{"compound": "trigonal Ge2Bi2S5", "space_group": "#164", "method": "r²SCAN+rVV10", "cell parameter a [Å]": 3.924, "length of lattice vector c [Å]": 15.66, "ρ_calc [g cm⁻³]": 5.753, "mean nearest-neighbour distance [Å]": 2.711}
{"compound": "pyrite-type GeN2", "system": "5 GPa", "method": "r2SCAN", "cell parameter a [Å]": 4.651, "ρ_calc [g cm⁻³]": 6.644, "mean nearest-neighbour distance [Å]": 1.632, "minimum distance from Ge to its nearest neighbors [Å]": 1.997, "largest Ge–ligand distance in the first coordination shell [Å]": 1.997, "relative change in volume ΔV/V0 [%]": -1.734, "lab value": "GeN2 (Pa-3) at ambient pressure: a = 4.67 Å"}
{"compound": "cubic Ag2O", "space_group": "#225", "method": "r2SCAN", "cell parameter a [Å]": 5.702, "ρ_calc [g cm⁻³]": 8.302, "mean nearest-neighbour distance [Å]": 2.469, "average distance d_avg from Ag to the 4 nearest atoms [Å]": 2.469, "lab value": "Ag2O (Pn-3m): density = 7.14 g/cm³ (298 K)"}
{"compound": "rhombohedral GaAl3AsSb3", "space_group": "#160", "system": "uniaxially strained by +1.5% along [1-100]", "method": "r2SCAN", "cell parameter a [Å]": 4.318, "length of lattice vector c [Å]": 41.78, "ρ_calc [g cm⁻³]": 4.406, "mean nearest-neighbour distance [Å]": 2.591, "minimum distance from Ga to its nearest neighbors [Å]": 2.638, "largest Ga–ligand distance in the first coordination shell [Å]": 2.649}
{"compound": "trigonal Si3GeSn2", "space_group": "#156", "system": "biaxially strained by -2.25% in the (0001) plane", "method": "HSE06", "cell parameter a [Å]": 4.045, "length of lattice vector c [Å]": 10.26, "ρ_calc [g cm⁻³]": 4.505, "mean nearest-neighbour distance [Å]": 2.452, "minimum distance from Ge to its nearest neighbors [Å]": 2.456, "largest Ge–ligand distance in the first coordination shell [Å]": 2.649}
{"compound": "cubic Sc2AgGa", "space_group": "#225", "method": "r2SCAN", "cell parameter a [Å]": 6.771, "ρ_calc [g cm⁻³]": 5.724, "mean nearest-neighbour distance [Å]": 2.932}
{"compound": "trigonal HfTiSe2Te2", "space_group": "#164", "method": "r²SCAN+D3(BJ)", "cell parameter a [Å]": 3.750, "length of lattice vector c [Å]": 12.74, "ρ_calc [g cm⁻³]": 6.845, "mean nearest-neighbour distance [Å]": 2.720}
{"compound": "Ga3Al3P5As", "space_group": "P3m1", "method": "r2SCAN", "cell parameter a [Å]": 3.878, "length of lattice vector c [Å]": 19.16, "ρ_calc [g cm⁻³]": 3.459, "mean nearest-neighbour distance [Å]": 2.376}
{"compound": "tetragonal ZrTi2PdO", "space_group": "#140", "method": "r2SCAN", "cell parameter a [Å]": 5.626, "length of lattice vector c [Å]": 9.267, "ρ_calc [g cm⁻³]": 7.006, "mean nearest-neighbour distance [Å]": 2.246}
{"compound": "Na2TaBiO6", "space_group": "R3", "system": "at 8 GPa", "method": "r2SCAN", "cell parameter a [Å]": 5.485, "length of lattice vector c [Å]": 13.54, "ρ_calc [g cm⁻³]": 7.510, "mean nearest-neighbour distance [Å]": 2.025, "minimum distance from O to its nearest neighbors [Å]": 1.945, "largest O–ligand distance in the first coordination shell [Å]": 2.254}
{"compound": "trigonal B2Al4P5As", "space_group": "#156", "system": "biaxially strained by +0.75% in the (0001) plane", "method": "HSE06", "cell parameter a [Å]": 3.697, "length of lattice vector c [Å]": 18.35, "ρ_calc [g cm⁻³]": 2.748, "mean nearest-neighbour distance [Å]": 2.202, "minimum distance from P to its nearest neighbors [Å]": 1.970, "largest P–ligand distance in the first coordination shell [Å]": 2.372}
{"compound": "Mg3Zn2O5", "space_group": "C2/m", "method": "r2SCAN", "cell parameter a [Å]": 9.927, "unit cell dimension b [Å]": 2.993, "length of lattice vector c [Å]": 7.323, "ρ_calc [g cm⁻³]": 4.976, "mean nearest-neighbour distance [Å]": 2.105, "lattice parameter β (conventional cell) [°]": 119.5}
{"compound": "chalcopyrite MgGeAs2", "system": "4.5 GPa", "method": "HSE06", "cell parameter a [Å]": 5.863, "length of lattice vector c [Å]": 10.77, "ρ_calc [g cm⁻³]": 4.426, "mean nearest-neighbour distance [Å]": 2.433, "minimum distance from Mg to its nearest neighbors [Å]": 2.557, "largest Mg–ligand distance in the first coordination shell [Å]": 2.557}
{"compound": "scheelite-type ScVO4", "method": "r2SCAN", "cell parameter a [Å]": 4.851, "length of lattice vector c [Å]": 10.62, "ρ_calc [g cm⁻³]": 4.250, "mean nearest-neighbour distance [Å]": 1.804, "minimum distance from V to its nearest neighbors [Å]": 1.727, "largest V–ligand distance in the first coordination shell [Å]": 1.727, "lab value": "ScVO4 (I41/amd): density = 3600 kg/m³, or 3.6 g/cm³"}
{"compound": "rhombohedral Ga5N2As2Sb", "space_group": "#160", "method": "r2SCAN", "cell parameter a [Å]": 3.753, "length of lattice vector c [Å]": 46.82, "ρ_calc [g cm⁻³]": 5.655, "mean nearest-neighbour distance [Å]": 2.180, "minimum distance from As to its nearest neighbors [Å]": 2.356, "largest As–ligand distance in the first coordination shell [Å]": 2.470}
{"compound": "monoclinic Sn5GeSi3C", "space_group": "#8", "system": "1.5 GPa", "method": "r2SCAN", "cell parameter a [Å]": 21.34, "unit cell dimension b [Å]": 4.092, "length of lattice vector c [Å]": 5.799, "ρ_calc [g cm⁻³]": 5.191, "mean nearest-neighbour distance [Å]": 2.383, "minimum distance from C to its nearest neighbors [Å]": 2.208}
{"compound": "CsCl-type CsI", "space_group": "Pm-3m", "method": "r2SCAN", "cell parameter a [Å]": 4.614, "ρ_calc [g cm⁻³]": 4.393, "mean nearest-neighbour distance [Å]": 3.996, "minimum distance from Cs to its nearest neighbors [Å]": 3.996, "largest Cs–ligand distance in the first coordination shell [Å]": 3.996, "lab value": "a = 4.568 Å (traces of 0.01% Na, 0.05% Rb), density = 4.51 g/cm³ (cubic, 298 K)"}
{"compound": "monoclinic HfMg5", "space_group": "#10", "method": "r2SCAN", "remark": "doubtful: a label or description may not fit the structure that was computed", "cell parameter a [Å]": 4.534, "unit cell dimension b [Å]": 4.598, "length of lattice vector c [Å]": 6.699}
{"compound": "Cs2NaInI4", "space_group": "P2/m", "method": "r2SCAN", "cell parameter a [Å]": 8.882, "unit cell dimension b [Å]": 5.086, "length of lattice vector c [Å]": 8.965, "ρ_calc [g cm⁻³]": 3.948, "mean nearest-neighbour distance [Å]": 3.507, "lattice parameter β (conventional cell) [°]": 108.8}
{"compound": "orthorhombic HfGaAl", "space_group": "#51", "method": "r2SCAN", "remark": "doubtful: the k-mesh, or the interpolation on it, may be too coarse", "cell parameter a [Å]": 4.375, "unit cell dimension b [Å]": 3.137}
{"compound": "ZnSe", "system": "uniaxially strained by +1.5% along [111]", "method": "r2SCAN", "cell parameter a [Å]": 5.680, "ρ_calc [g cm⁻³]": 5.233, "mean nearest-neighbour distance [Å]": 2.456, "minimum distance from Zn to its nearest neighbors [Å]": 2.456, "largest Zn–ligand distance in the first coordination shell [Å]": 2.470, "mean transverse normal strain [%]": -0.353, "lab value": "unstrained ZnSe (F-43m): density = 5.26 g/cm³ (300 K); unstrained ZnSe (cubic, F-43m): a = 5.668 Å (300 K)"}
{"compound": "rhombohedral Cd4Zn3S6Se", "space_group": "#160", "system": "4 GPa", "method": "HSE06", "cell parameter a [Å]": 3.950, "length of lattice vector c [Å]": 69.02, "ρ_calc [g cm⁻³]": 4.899, "mean nearest-neighbour distance [Å]": 2.402, "minimum distance from Zn to its nearest neighbors [Å]": 2.303, "largest Zn–ligand distance in the first coordination shell [Å]": 2.413}
{"compound": "rhombohedral LaCoH6", "space_group": "#166", "method": "r2SCAN", "cell parameter a [Å]": 4.535, "length of lattice vector c [Å]": 11.36, "ρ_calc [g cm⁻³]": 5.020, "mean nearest-neighbour distance [Å]": 1.640, "minimum distance from H to its nearest neighbors [Å]": 1.516, "largest H–ligand distance in the first coordination shell [Å]": 1.516}
{"compound": "rhombohedral KRhSe2", "space_group": "#160", "method": "r2SCAN", "cell parameter a [Å]": 3.840, "length of lattice vector c [Å]": 21.64, "ρ_calc [g cm⁻³]": 5.407, "mean nearest-neighbour distance [Å]": 2.706}
{"compound": "ZrSn3Se8", "space_group": "R-3m", "method": "r²SCAN+D3(BJ)", "cell parameter a [Å]": 7.648, "length of lattice vector c [Å]": 18.92, "ρ_calc [g cm⁻³]": 5.610, "mean nearest-neighbour distance [Å]": 2.707}
{"compound": "K3H2F", "space_group": "Immm", "system": "at 4.5 GPa", "method": "r2SCAN", "cell parameter a [Å]": 3.696, "unit cell dimension b [Å]": 5.218, "length of lattice vector c [Å]": 11.10, "ρ_calc [g cm⁻³]": 2.145, "mean nearest-neighbour distance [Å]": 2.595, "minimum distance from K to its nearest neighbors [Å]": 2.581}
{"compound": "rhombohedral YCd2AsO6", "space_group": "#146", "method": "r2SCAN", "cell parameter a [Å]": 5.476, "length of lattice vector c [Å]": 13.97, "ρ_calc [g cm⁻³]": 6.654, "mean nearest-neighbour distance [Å]": 1.956}
{"compound": "hexagonal ThTl2F6", "space_group": "#189", "method": "r2SCAN", "cell parameter a [Å]": 6.870, "length of lattice vector c [Å]": 3.842, "ρ_calc [g cm⁻³]": 7.981, "mean nearest-neighbour distance [Å]": 2.444, "average distance d_avg from Tl to the 9 nearest atoms [Å]": 2.916}
{"compound": "Rh2O3(II)-type Ga2O3", "system": "biaxially strained by -1% in the (100) plane", "method": "r2SCAN", "cell parameter a [Å]": 7.433, "unit cell dimension b [Å]": 4.946, "length of lattice vector c [Å]": 5.059, "ρ_calc [g cm⁻³]": 6.693, "mean nearest-neighbour distance [Å]": 1.925, "minimum distance from O to its nearest neighbors [Å]": 1.920, "lab value": "unstrained Ga2O3 (α, R-3c): density = 6.44 g/cm³ (X-ray density)"}
{"compound": "orthorhombic V2AlZn5", "space_group": "#21", "method": "r2SCAN", "cell parameter a [Å]": 5.346, "unit cell dimension b [Å]": 8.170, "length of lattice vector c [Å]": 5.343, "ρ_calc [g cm⁻³]": 6.487, "mean nearest-neighbour distance [Å]": 2.670}
{"compound": "cubic Mn2CoIn", "space_group": "#216", "method": "r2SCAN", "remark": "not the ground state", "cell parameter a [Å]": 6.170, "ρ_calc [g cm⁻³]": 8.019, "mean nearest-neighbour distance [Å]": 2.672, "minimum distance from In to its nearest neighbors [Å]": 2.672, "largest In–ligand distance in the first coordination shell [Å]": 2.672, "lab value": "a = 6.142 Å (polycrystal, powder XRD)"}
{"compound": "tetragonal BaWO4", "space_group": "#141", "method": "r2SCAN", "cell parameter a [Å]": 8.029, "length of lattice vector c [Å]": 7.180, "ρ_calc [g cm⁻³]": 5.528, "mean nearest-neighbour distance [Å]": 1.934, "lab value": "BaWO4 (tetragonal, I41/a): density = 6.4 g/cm³"}